Computed values

Compound; Symmetry; Case; experimental value; Method; Remark; Result
CMnN₂; P6̄m2, hexagonal; -; -; r2SCAN; -; atomic volume 11.4 Å3/atom
Au₂Br₄Cl₂Hf; C2/m, monoclinic; on the lattice of Tl2HfCl2Br4; -; r2SCAN; doubtful: two programs disagree under PBEsol; theoretical E_g (direct) 1.548 eV
ordered In₀.₅Al₀.₅P; P4̄m2, tetragonal; at 0.5 GPa; In0.5Al0.5P (alloy, F-43m): smallest direct gap 2.69 eV (film, 5 K); DD-r2SCANH; -; theoretical band-gap energy 2.33 eV
NiRh₂; I4/mmm, tetragonal; -; -; PBEsol; -; "c13 213.7 GPa; c33 363.2 GPa; c44 183.5 GPa; direction-averaged ω_p 7.594 eV; intraband plasma energy for polarisation parallel to the basal plane 7.557 eV; unscreened plasma frequency along c 7.667 eV"
FeLa₂MgO₆; R3̄, rhombohedral; -; -; HSE06; -; atomic volume 11.4 Å3/atom
Rb₂S₂Te; Cmc2₁, orthorhombic; +3% biaxial strain in the (001) plane; -; r2SCAN; -; theoretical E_g (direct) 1.396 eV
RuPdO4; Cmmm; -; -; optB86b-vdW; -; DOS within ~0.4 eV of E_F 0.618 states/eV per atom
Al₂SrTe₄; I422, tetragonal; -0.75% biaxial strain in the (001) plane; -; PBEsol; -; "strain energy 0.633 meV per atom; mean in-plane stress (negative in compression) -0.405 GPa"
SSb₂SeTe; P2/m, monoclinic; -; -; TPSSh; doubtful: the gap is so narrow that the bands may be crossed or inverted; theoretical band-gap energy 0.14 eV
B2PAs; I-42d; -4.5% uniaxial strain along [110], other dimensions held; -; r2SCAN+D3(BJ); -; "strain energy 32.98 meV per atom; σ (uniaxial, tension positive) -19.70 GPa"
Li₂O₃Zr; Cmmm, orthorhombic; -; -; SevenNet-0+D3(BJ) (machine-learned potential); -; minimum optical phonon frequency ω_min at the Γ point (imaginary modes negative) 185.6 1/cm
Mo₈Ta; I4/mmm, tetragonal; at 3 GPa; -; EAM (force field); -; atomic volume 15.7 Å3/atom
SnSSe; P3m1; -; -; r2SCAN+D3(BJ); -; minimum optical phonon frequency ω_min at the Γ point (imaginary modes negative) 19.41 1/cm
B₄NPSb₂; R3m, rhombohedral; -; -; PBEsol; -; formation energy from the elements 0.44 eV atom⁻¹
CaF₆Zr; R3̄, rhombohedral; on the lattice of CaTiF6; unstrained CaF6Zr (Fm-3m): highest zone-centre phonon 637 cm⁻¹ (powder, 295 K, micro-Raman); PBEsol; without LO-TO splitting; highest Γ-point phonon frequency 622 1/cm
Ca₃LaPd₂Zn₄; C2, monoclinic; -; -; r2SCAN; -; "longitudinal wave velocity of the polycrystalline aggregate 3.963 km s⁻¹; aggregate shear-wave velocity V_S 2.040 km s⁻¹; elastic Debye temperature θ_D 242.4 K"